compound, symmetry, system, functional, remark, result, observed
hexagonal LiO, -, "Cu substituting for Li (site 2 of 2), 2.78% Cu substitution", r2SCAN+rVV10, -, computed largest energy gap near the Fermi level 1.811 eV; computed electronic gap between occupied and empty levels 0.000 eV, "undoped LiO (P63/mmc): optical gap = 3.0 eV (powder, 295 K, UV/Vis diffuse reflectance)"
chalcopyrite ZnSiP₂, I-42d, "Pb substituting for Zn, site fraction 1/8", DD-RSH-CAM, doubtful, computed largest energy gap near the Fermi level 0.462 eV; net spin magnetic moment per cell 0.000 μB, "undoped ZnSiP2 (chalcopyrite, I-42d): band gap = 2.07 eV (298 K, pseudodirect, possibly indirect)"
LuWO₄Cl, P-1, -, hybrid DFT (HSE06), -, computed largest energy gap near the Fermi level 4.699 eV; computed electronic gap between occupied and empty levels 4.699 eV, -
HfZr₂TiO₈, C2/m, "N substituting for O (next to 1 Hf and 2 Zr), site fraction 1/24", r2SCAN+D3(BJ)-ATM, -, computed largest energy gap near the Fermi level 1.392 eV; computed electronic gap between occupied and empty levels 1.392 eV, -